Calculated properties

Crystal; Symmetry; Case; Theory; Theoretical bandgap [eV]; experiment
Al6AsNSb4; P3m1, #156; -; HSE; 0.0; -
ordered Hg0.5Zn0.5Se0.5Te0.5 (11-20) surface; R3m, #160; 4.4 Å thin film; HSE; 2.5; -
Ca2NF; R-3m; -; HSE06@PBE; 3.0; -
β-quartz SiO2; -; -; r²SCAN; 6.2; SiO2 (amorphous): band gap = 8.9 eV (approximate)
NbTi3O8; C2/m; -; GGA-PBE; 0.0; -
CdCl2; R-3m, #166; two-dimensional crystal, layer count 1; PBEsol+D3; 4.3; bulk CdCl2 (R-3m): band gap = 6.4 eV (single crystal, near-normal-incidence reflectance)
VNbSnS6; Cm, #8; two-dimensional crystal, layer count 1; r²SCAN; 0.0; -
BaSi2; P6/mmm; (11-20) surface, 4.1 Å film; PBE+D3; 0.0; bulk BaSi2 (phase not stated): band gap = 1.3 eV (indirect, approximate)